Computed values

Cs2ZnAlAs2I (I-4m2) was studied in HSE, where its theoretical min. direct gap equals 1.01 eV.
AlAsO4 (I41md) was studied in HSE, where its theoretical min. direct gap equals 2.90 eV and its theoretical Eg^SOC equals 2.90 eV.
Within r²SCANh, LiZn2AlS4 (I-4) is found to have a theoretical min. direct gap of 4.16 eV, a mass per unit volume of 3.12 g/cc and an E_compound − E_competing phases of 12 meV atom⁻¹.
Zr2Co2SnTe (I-42d) was studied in HSE, where its theoretical min. direct gap equals 1.45 eV.
Y2Sb2B3N3Te6 (P3) was studied in HSE, where its theoretical min. direct gap equals 0.71 eV.
Measurements on ScBr3 (R-3) find an optical gap of 3.5 eV (p to d band edge, approximate, optical absorption). Within r²SCAN+rVV10, ScBr3 (scandium bromide) (R-3) is found to have a theoretical min. direct gap of 3.45 eV.
Within r²SCAN+U, TbCu3FeTi3O12 (R-3) (remark: 4f levels left out) is found to have a theoretical min. direct gap of 1.73 eV.
In the lab, PbZrO3 (Pbam) shows a density of 8.3 g/cm³. Within r²SCANh, PbZrO3 (PZO) (Amm2) is found to have a theoretical min. direct gap of 4.01 eV, a theoretical Eg^SOC of 3.45 eV, a mass per unit volume of 7.89 g/cc and an E_compound − E_competing phases of 47 meV atom⁻¹.
Within HSE, Cs2SrSiS4 (P2_1/c) is found to have a theoretical min. direct gap of 4.58 eV and a theoretical Eg^SOC of 4.56 eV.
As measured, Bi2MgO6 (P42/mnm) has a band gap of 1.8 eV (approximate, n-type conducting). Within HSE, Bi2MgO6 (magnesium bismuthate) (Pbcn) is found to have a theoretical min. direct gap of 1.21 eV and a theoretical Eg^SOC of 1.25 eV.
Experiment gives SrTa2O6 (orthorhombic, Pnma) a band gap of 4.4 eV. SrTa2O6 (P4/mmm) was studied in HSE, where its theoretical min. direct gap equals 4.23 eV.
Within r²SCAN+rVV10, TlBi3Te2I6 (Pc) is found to have a theoretical min. direct gap of 1.46 eV.
Measurements on WO3 (P21/c) find a smallest direct gap of 3.5 eV (direct optical gap, photoelectrochemical). Within r²SCAN+U, cubic tungsten(VI) oxide is found to have a theoretical min. direct gap of 2.29 eV.
PtSiS (Pbca) was studied in HSE, where its theoretical min. direct gap equals 1.91 eV and its theoretical Eg^SOC equals 1.78 eV.
Within HSE, SrCa2Sn3N6 (P-3m1) is found to have a theoretical min. direct gap of 2.64 eV.
BaMg(O2)2 (P4/mmm) was studied in HSE, where its theoretical min. direct gap equals 2.68 eV.
CdGe6Te7 (R3) was studied in HSE, where its theoretical min. direct gap equals 1.06 eV.
Within r²SCANh, CdGaAlSiAs4 (I-4) is found to have a theoretical min. direct gap of 1.89 eV, a theoretical Eg^SOC of 1.81 eV, a mass per unit volume of 4.80 g/cc and an E_compound − E_competing phases of 10 meV atom⁻¹.
In the lab, SnS2 (CdI2 type (C6), P-3m1) shows a smallest direct gap of 2.88 eV (direct transition, optical absorption). In the lab, SnS2 (α) shows a density of 4.5 g/cm³. Within HSE06+D3, SnS2 (tin disulfide) (R-3m) is found to have a theoretical min. direct gap of 2.53 eV, a mass per unit volume of 4.64 g/cc and an E_compound − E_competing phases of -80 meV atom⁻¹.
Ge3W4Se3S8 (P3) was studied in HSE, where its theoretical min. direct gap equals 2.30 eV.
Within r²SCAN, MgSc2O4 (Fd-3m) is found to have a theoretical min. direct gap of 4.46 eV.
Within HSE, CoAsTe (P2_13) is found to have a theoretical min. direct gap of 1.16 eV.
In the lab, Se (P3221) shows a smallest direct gap of 1.95 eV (at an unstated temperature). Se (selenium) (P2/c) was studied in r²SCAN, where its theoretical min. direct gap equals 1.22 eV.
Within r²SCAN, CaMnGe (Pnma) is found to have a theoretical min. direct gap of 0.68 eV.
CuSi2N3 (Cmc2_1) was studied in HSE, where its theoretical min. direct gap equals 3.79 eV, its mass per unit volume equals 4.52 g/cc and its E_compound − E_competing phases equals 106 meV atom⁻¹.
YMg5Al9C10 (P1) was studied in HSE, where its theoretical min. direct gap equals 2.31 eV, its theoretical Eg^SOC equals 2.27 eV and its E_compound − E_competing phases equals 49 meV atom⁻¹.
Within HSE, Be2GeSiP4 (I-4) is found to have a theoretical min. direct gap of 1.91 eV and a theoretical Eg^SOC of 1.54 eV.
Within HSE, LiBe2GaTe4 (I-42m) is found to have a theoretical min. direct gap of 2.88 eV.
Measurements on CaTiO3 (orthorhombic perovskite, Pnma) find a smallest direct gap of 3.5 eV (Gamma-Gamma, approximate) and a density of 4.03 g/cm³. Within r²SCANh, CaTiO3 (calcium titanate) (R-3c) is found to have a theoretical min. direct gap of 3.64 eV and a mass per unit volume of 4.06 g/cc.
CuNb2HS4 (Pmma) was studied in HSE06+D3, where its theoretical min. direct gap equals 1.67 eV, its theoretical Eg^SOC equals 0.99 eV, its mass per unit volume equals 5.45 g/cc and its E_compound − E_competing phases equals 8 meV atom⁻¹.
Zn3GeAs2Se2 (P-4m2) was studied in HSE, where its theoretical min. direct gap equals 0.99 eV and its theoretical Eg^SOC equals 0.88 eV.
RuOCl4 (I4) was studied in HSE, where its theoretical min. direct gap equals 2.07 eV.